With rVV10, we obtain for AgTi₂ (I4/mmm) a volume of 17.5 Å³/atom.
Calculations on KNO₃-III (-0.5% biaxial strain in the (10-10) plane) with CHGNet 0.3.0 (machine-learned potential) yield a volume of 16.5 Å³/atom. Measurements on unstrained KNO3 (R3m) find a volume of 15.92 Å³/atom (diffraction).
Calculations on WSnBaO₆ (P312) with HSE06 yield a volume of 15.8 Å³/atom.
Calculations on PtCo₃Mg₄Sb₄ (P4̄3m) with PET-OMat-S (machine-learned potential) yield a volume of 19.3 Å³/atom.
Calculations on VAg₃Te₄ (P4̄3m) (-2% biaxial strain in the (110) plane) with HSE06 yield a volume of 33.5 Å³/atom.
Calculations on Mo₄CaBaO₈ (Amm2) (+2.4% uniaxial strain along [001]) with r2SCAN yield a volume of 12.0 Å³/atom.
Calculations on HgAg₂SiO₄ (I4̄2m) with BLYP yield a volume of 15.7 Å³/atom.
With revTPSS, we obtain for PdMoTi₂ (P4/mmm) a volume of 15.4 Å³/atom.
Calculations on MnRb₂I₄ (I4/mmm) (-1.5% biaxial strain in the (001) plane) with r2SCAN yield a volume of 42.6 Å³/atom.
With r2SCAN, we obtain for TaTiVO₆ (P4₂nm) a volume of 10.8 Å³/atom.
Calculations on W₂NbSi₆ (C222) with HSE06 yield a volume of 13.6 Å³/atom.
With HSE06, we obtain for Y₄PAsBi₂ (P2/m) a volume of 27.2 Å³/atom.
With GFN1-xTB (tight binding), we obtain for SnSi₆C (P3m1) a volume of 19.7 Å³/atom.
With vdW-DF-cx, we obtain for AuIn₂ScO₆ (P1̄) a volume of 12.3 Å³/atom.
With vdW-DF-C09, we obtain for cubic double perovskite TaAlSr₂O₆ (at 2 GPa) a volume of 11.7 Å³/atom.
Calculations on Fe₃MoSi₂ (P4/mmm) with HISS yield a volume of 10.6 Å³/atom.
Calculations on 2H-MoTe₂ with r²SCAN+rVV10 yield a volume of 25.7 Å³/atom. Experimentally, it has a volume of 24.96 Å³/atom (diffraction).
With r2SCAN, we obtain for chalcopyrite SnCdSb₂ a volume of 35.0 Å³/atom.
Calculations on Ga₂Cu₂SeTe₃ (C2) (-2.4% biaxial strain in the (001) plane) with r2SCAN yield a volume of 25.2 Å³/atom.
With rSCAN, we obtain for NiGe₂ (Fm3̄m) a volume of 15.2 Å³/atom.
Calculations on ordered CdS₀.₈Se₀.₂ (R3m) (at 6 GPa) with r2SCAN yield a volume of 23.9 Å³/atom.
Calculations on YGe2TaO8 (I-4) with r2SCAN yield a volume of 10.6 Å³/atom.
Calculations on Nb₂TaSi₂ (P4/mbm) with AM05 yield a volume of 15.5 Å³/atom.
With PBEsol, we obtain for Sn4STe3 (R-3m) (-1% uniaxial strain along [11-20]) a volume of 28.9 Å³/atom.
With HSEsol, we obtain for ZnRuPtZr (F4̄3m) a volume of 15.3 Å³/atom.
With r²SCAN+D3(BJ)-ATM, we obtain for Zr₃S₃Se₂Te (Cm) a volume of 25.7 Å³/atom.
With r2SCAN, we obtain for Y6SnGeC2 (Fm-3m) a volume of 22.8 Å³/atom.
Calculations on MnTiBaAs₂O (Pmmm) with PET-OMat-S (machine-learned potential) yield a volume of 20.4 Å³/atom.
Calculations on Mn (R3̄m) (at 10 GPa) with rev-vdW-DF2 yield a volume of 10.2 Å³/atom. As measured, Mn (I-43m) at ambient pressure has a volume of 12.21 Å³/atom (298 K, diffraction).
With PET-MAD-S 1.6 (machine-learned potential), we obtain for Sn₂Au (C2/m) a volume of 23.9 Å³/atom. When Sn2Au (Pbca) is measured, the volume is 23.72 Å³/atom (diffraction).
With PBEsol, we obtain for Al₂GaZr (Fmmm) a volume of 17.2 Å³/atom.
Calculations on CaBa₂F₆ (Immm) with r²SCAN+D3(BJ)-ATM yield a volume of 17.4 Å³/atom.